HSE06 run on Mg and Hf co-doped wurtzite AlN (4.17% and 4.17% of cation sites, respectively), fully relaxed Al₄₄Mg₂Hf₂N₄₈ supercell, one special quasi-random structure (remark: not checked against measurements) finished: unit-cell dimension a = 3.138 angstrom, unit-cell dimension along the c axis = 4.986 angstrom
r²SCAN run on Mg and Ta co-doped wurtzite AlN (25% and 12.5% of cation sites, respectively), (0001)-oriented film at +2% biaxial strain, single Al₃₀Mg₁₂Ta₆N₄₈ special quasirandom structure (remark: not checked against measurements) finished: unit-cell dimension a = 3.286 angstrom, unit-cell dimension along the c axis = 4.958 angstrom
r²SCAN run on polar orthorhombic (Pca21) HfO2 with Mg on 6.25% of the cation sites and compensating vacancies on 3.12% of the O sites, (001) film at +2% biaxial strain, one quasi-random Hf30Mg2O62 cell (remark: not checked against measurements) finished: unit-cell dimension a = 5.324 angstrom, b lattice parameter = 5.135 angstrom, unit-cell dimension along the c axis = 5.019 angstrom
r²SCAN run on orthorhombic La₃Pd₄Si₄ in Immm, lattice parameters a < b < c finished: length of lattice vector a = 4.268 angstrom, b lattice parameter = 4.292 angstrom, length of lattice vector c = 24.632 angstrom [measured: a = 4.236, b = 4.29, c = 24.54 Å (polycrystal, 295 K, powder X-ray diffraction, on the paper's own axes)]
PBEsol run on polar Pca2₁ Hf₀.₅Zr₀.₅O₂ containing Ba on 6.25% of cation sites together with compensating O-site vacancies on 3.12% of O sites, (111)-oriented film at +2% biaxial strain, single Hf₁₅Zr₁₅Ba₂O₆₂ special quasirandom structure (remark: not checked against measurements; the polar phase is strongly distorted) finished: unit-cell dimension a = 5.277 angstrom, b lattice parameter = 5.080 angstrom, unit-cell dimension along the c axis = 5.153 angstrom
LDA run on wurtzite-structure GaN alloyed with Sc at 33.3% cation-site occupancy, Sc atoms filling entire columns along c, unstrained Ga₃₂Sc₁₆N₄₈ supercell finished: unit-cell dimension a = 3.269 angstrom, unit-cell dimension along the c axis = 5.145 angstrom
r²SCAN run on wurtzite GaN with Ca on 16.7% of the cation sites and Si on 16.7% of the cation sites, (0001) film at -2% biaxial strain, one quasi-random Ga32Ca8Si8N48 cell (remark: not checked against measurements) finished: unit-cell dimension a = 3.176 angstrom, unit-cell dimension along the c axis = 5.288 angstrom
LDA run on B1-phase Al₀.₈₃Sc₀.₁₇N with Gd occupying 12.5% of cation sites, fully relaxed Al₃₄Sc₈Gd₆N₄₈ supercell, one special quasi-random structure (remark: not checked against measurements) finished: unit-cell dimension a = 4.254 angstrom
PBEsol run on polar Pca2₁ HfO₂ containing Sr on 3.12% of cation sites together with compensating O-site vacancies on 1.56% of O sites, (001)-oriented film at +2% biaxial strain, single Hf₃₁SrO₆₃ special quasirandom structure (remark: not checked against measurements) finished: unit-cell dimension a = 5.345 angstrom, b lattice parameter = 5.123 angstrom, unit-cell dimension along the c axis = 5.007 angstrom
r²SCAN run on cubic LuCu₅ in F4̄3m finished: length of lattice vector a = 6.903 angstrom [measured: a = 6.97 Å (powder)]
r²SCAN+rVV10 run on Mg-Si co-doped h-BN-like AlN (8.33% Mg, 8.33% Si of cation sites), constrained to be planar, fully relaxed Al₄₀Mg₄Si₄N₄₈ supercell, one special quasi-random structure (remark: not checked against measurements) finished: unit-cell dimension a = 3.298 angstrom, unit-cell dimension along the c axis = 4.131 angstrom
PBEsol run on wurtzite ZnO doped with 25% Cd on the cation sites, (0001)-oriented film at -2% biaxial strain, single Zn₃₆Cd₁₂O₄₈ special quasirandom structure (remark: not checked against measurements) finished: unit-cell dimension a = 3.254 angstrom, unit-cell dimension along the c axis = 5.444 angstrom